[DFT-r2SCAN] Sr9Y2Bi2Se9 (C2/m): volumetric mass density = 5.08 g/cm^3, formation energy ΔEcp relative to the most competing phases = 55 meV per atom, cohesive energy (E_coh) = 4.44 eV per atom
[DFT-r2SCAN] Mn₂₃B₂C₄ (Imm2, No. 44): V/N = 10.8 A^3/atom
[DFT-r2SCAN] YTiGe (P4/nmm), (001) surface (remark: on (001), next to Y): r2SCAN dissociative adsorption energy of CH₄ (adjacent fragments) = 0.10 eV
[DFT-r2SCAN] LiVO(P₂O₇) (P2₁/c, No. 14): net spin moment = 0.00 μB/atom
[r2SCANh] CuZn₂₃Mo₇TcN₃₂ (Cm, No. 8): net spin moment = 0.00 μB/atom
[HSEsol] ordered Cd₀.₅Zn₀.₅Se (P-4m2, No. 115): computed E_gap = 1.74 eV [observed: Cd0.5Zn0.5Se (alloy, F-43m): band gap 2.1 eV (experimental value quoted from Adachi's 2009 compilation)]
[DFT-r2SCAN] calcium lanthanum thorium nitride CaLaTh₂N₄ (P2/m, No. 10): shear modulus = 77 GPa, elastic modulus = 196 GPa
[DFT-HSE06] Bi₂GeO₄(SO₄) (I-4, No. 82): net spin moment = 0.00 μB/atom
[DFT-r2SCAN] Bi2Fe4O9 (Pbam): V/N = 13.6 A^3/atom [observed: volume 13.43 Å³/atom (diffraction)]
[LAK] strontium manganese oxide SrMnO₃ (Pm-3m, No. 221): computed Eg,dir − Eg (LAK) = 0.00 eV
[DFT-r2SCAN] Ni-Pd-Pt compound Ni₂Pd₂Pt₅ (I4/mmm, No. 139): volumetric mass density = 16.89 g/cm^3, formation energy ΔEcp relative to the most competing phases = 30 meV per atom, cohesive energy (E_coh) = 5.18 eV per atom, Fermi-level density of states = 1.03 per eV per atom
[PET-MAD, on structures that it relaxed and DFT didn't] yttrium chromium oxide Y₂CrO₆ (C2/c, No. 15), (310)-oriented surface (remark: on (310), C next to Y, H to O): CH₄ dissociation barrier starting from the gas-phase molecule, with energies and relaxed structures from a machine-learned interatomic potential = 1.00 eV, activation energy for CH₄* dissociation (ML potential energies and geometries) = 1.31 eV, MLIP transition-state energy for CH₄ dissociation on MLIP-relaxed structures = 1.00 eV, co-adsorption energy of neighbouring CH₄ fragments from a machine-learning interatomic potential at its own optimised geometries = 0.97 eV
[DFT-r2SCAN] tungsten silicide W₂Si (P4₂/mnm, No. 136), (001)-oriented surface: electron work function = 4.52 eV
[the study of a defect in HSE06 (on r2SCAN's structures)] yttrium hafnium vanadium oxide YHf₂VO₈ (I-42m, No. 121), Hf-on-Y antisite defect: donor level below the CBM (HSE06) = 1.48 eV, deepest defect level from the nearest band edge (HSE06) = 1.48 eV
[DFT-HSE06] BaSiF₆ (R-3m, No. 166): computed smallest valence-to-conduction band separation at the same k-point = 10.17 eV, computed E_gap with SO coupling = 10.17 eV
[DFT-HSE06] In₂(CN₂)₃ (R-3c, No. 167): computed E_gap = 3.37 eV
[optB86b-vdW] Cs2LiAlAs2 (Cmce): volumetric mass density = 4.41 g/cm^3, formation energy ΔEcp relative to the most competing phases = 10 meV per atom
[DFT-r2SCAN] RbAg2Se2 (I4/mmm): volumetric mass density = 5.79 g/cm^3, formation energy ΔEcp relative to the most competing phases = 38 meV per atom, Fermi-level density of states = 0.68 per eV per atom
[DFT-r2SCAN] hafnium gallium aluminum silicide HfGaAlSi (I-4m2, No. 119), (001)-oriented surface: γ_surf = 1.38 J/m^2
[DFT-r2SCAN] copper hafnium tantalum oxide Cu₃HfTa₃O₁₂ (R3, No. 146): formation energy per atom = -2.42 eV per atom
[DFT-r2SCAN] Ba2ZnO2Cl2 (Cmce): bulk modulus = 48 GPa
[r2SCAN+rVV10] KTi2VSb5 (Cmmm): formation energy per atom = -0.43 eV per atom
[r2SCAN+rVV10] silver tantalum vanadium oxide AgTa₃V₂O₁₃ (P1, No. 1): formation energy per atom = -2.68 eV per atom
[DFT-r2SCAN] La₂NS (Fd-3m, No. 227): shear modulus = 53 GPa, elastic modulus = 136 GPa
[DFT-r2SCAN] Cs4BaCl6 (R-3c): volumetric mass density = 3.30 g/cm^3, formation energy ΔEcp relative to the most competing phases = 23 meV per atom, cohesive energy (E_coh) = 3.56 eV per atom
[r2SCAN+U] Ba6Cr5VO24 (P21/m) (remark: the magnetic order is undecided): net spin moment = 0.03 μB/atom
[DFT-r2SCAN] niobium nickel lead antimonide Nb₄Ni₁₄PbSb₂ (I4/mmm, No. 139): net spin moment = 0.00 μB/atom
[DFT-r2SCAN] platinum indium silicide Pt₅InSi (P4/mmm, No. 123), (113)-oriented surface: γ_surf = 1.73 J/m^2
[r2SCAN+rVV10] ordered Rb₀.₅Li₀.₅ScO₂ (P6₃/mmc, No. 194): shear modulus = 67 GPa, elastic modulus = 169 GPa
[r2SCAN+rVV10] ordered Sn₀.₁Ge₀.₉ (P2₁, No. 4): formation energy per atom = 0.02 eV per atom
[DFT-r2SCAN] Cs₃VO₃(O₂) (Cm, No. 8): net spin moment = 0.00 μB/atom
[r2SCAN+rVV10] aluminum tantalum chloride AlTaCl₈ (C2/m, No. 12): shear modulus = 5 GPa, elastic modulus = 14 GPa